Computed values

r²SCAN+rVV10 gives Al3B4N4P3 [Imm2] a lattice constant a of 2.792 Å, a unit-cell edge length b of 2.800 Å, a lattice parameter c of 38.57 Å, a density of 3.008 g/cm3 and a ⟨dNN⟩ of 1.818 Å. r2SCAN predicts that fcc iridium has a lattice constant a of 3.852 Å, a density of 22.33 g/cm3, a ⟨dNN⟩ of 2.724 Å, a shortest center-to-vertex distance in the Ir coordination polyhedron of 2.724 Å and a d_max from Ir to its first coordination shell of 2.724 Å. In experiments on it, a = 3.839 Å (fcc, synthetic) and the density is 22.4 g/cm³ (from specific gravity). r2SCAN predicts that Cu7S5SeTe [R3m] (at 9 GPa) has a lattice constant a of 3.523 Å, a lattice parameter c of 66.24 Å, a density of 5.679 g/cm3, a ⟨dNN⟩ of 2.198 Å, a shortest center-to-vertex distance in the Te coordination polyhedron of 2.488 Å and a d_max from Te to its first coordination shell of 2.488 Å. HSE06+D3 gives C2H6N10O2 [P-1, triclinic] (-2% biaxial strain in the (001) plane) a lattice constant a of 4.618 Å, a unit-cell edge length b of 5.903 Å, a lattice parameter c of 6.813 Å, a density of 1.922 g/cm3, a ⟨dNN⟩ of 1.208 Å and a shortest center-to-vertex distance in the O coordination polyhedron of 1.304 Å. Experiment gives C2H6N10O2 (P-1) a = 4.751, b = 5.91, c = 6.702 Å (single crystal, 298 K, single-crystal X-ray diffraction, on the paper's own axes). HSE06+D3 predicts that magnesium thioaluminate (MgAl2S4) [R-3m, rhombohedral] has a lattice constant a of 3.675 Å, a lattice parameter c of 37.00 Å, a density of 2.377 g/cm3 and a ⟨dNN⟩ of 2.254 Å. r2SCAN gives Ni5CuGa4 [P4/mmm, tetragonal] a lattice constant a of 2.879 Å, a lattice parameter c of 14.13 Å, a density of 9.014 g/cm3, a ⟨dNN⟩ of 2.469 Å, a shortest center-to-vertex distance in the Ni coordination polyhedron of 2.435 Å and a d_max from Ni to its first coordination shell of 2.891 Å. PBE predicts that Tb2V2Hg [P2/m, monoclinic] has a lattice constant a of 4.178 Å, a unit-cell edge length b of 3.378 Å, a lattice parameter c of 8.246 Å and a β (conventional cell) of 104.5 deg. r2SCAN predicts that CaAuGa6 [P4/mmm, tetragonal] (at 20 GPa) has a lattice constant a of 3.937 Å, a lattice parameter c of 8.294 Å, a density of 8.467 g/cm3, a ⟨dNN⟩ of 2.482 Å, a shortest center-to-vertex distance in the Ca coordination polyhedron of 3.011 Å and a d_max from Ca to its first coordination shell of 3.245 Å. r2SCAN gives Y2Fe2In [Cmmm, orthorhombic] (+0.8% biaxial strain in the (010) plane) a lattice constant a of 3.727 Å, a unit-cell edge length b of 13.43 Å, a lattice parameter c of 4.172 Å, a density of 6.430 g/cm3, a ⟨dNN⟩ of 2.570 Å and a shortest center-to-vertex distance in the Fe coordination polyhedron of 2.105 Å. r2SCAN predicts that Ta2V2Cr7WMo4 [I-42m, tetragonal] has a lattice constant a of 6.041 Å, a lattice parameter c of 12.11 Å, a density of 10.49 g/cm3 and a ⟨dNN⟩ of 2.596 Å. PBE gives Ba2Co4Cu2As5 [I4/mmm] a lattice constant a of 3.922 Å and a lattice parameter c of 31.46 Å. rVV10 gives C32H22CuN8O4S4 [P1, triclinic] a lattice constant a of 6.772 Å, a unit-cell edge length b of 10.43 Å, a lattice parameter c of 11.85 Å, a density of 1.634 g/cm3, a ⟨dNN⟩ of 1.208 Å and a shortest center-to-vertex distance in the S coordination polyhedron of 1.739 Å. Experiment gives it a = 6.966, b = 10.574, c = 12.026 Å (single crystal, 293 K, single-crystal X-ray diffraction, on the paper's own axes).